Simulation summary

| Crystal | Symmetry | System | Method | Remark | Calculated widest DOS gap near the Fermi level E_F [eV] | Calculated energy gap between occupied and unoccupied states [eV] | experimental value |
|---|---|---|---|---|---|---|---|
| SrPb2Te3 | P-3m1, no. 164 | Sr_Pb⁰, 24 atoms per supercell | GW (G0W0@r2SCAN) | - | 2.073 | 2.073 | - |
| X2-yttrium orthosilicate | C2/c, no. 15 | Sr_Y (6-fold site), 1 of 8 replaced | DFT (r2SCAN) | - | 4.146 | 1.273 | undoped Y2SiO5 (C2/c): optical gap 6.69 eV (8 K) |
| rocksalt gallium nitride | - | - | HISS | - | 2.696 | 2.696 | GaN (adamantine): band gap 3.4 eV (300 K) |
| CaGa4O7 | C2/c, no. 15 | Ti_Ca, 1 of 4 replaced | DFT (PBEsol) | doubtful: the moment doesn't fit the electron count, so bands are partly filled on this k-mesh | 2.575 | 0.000 | - |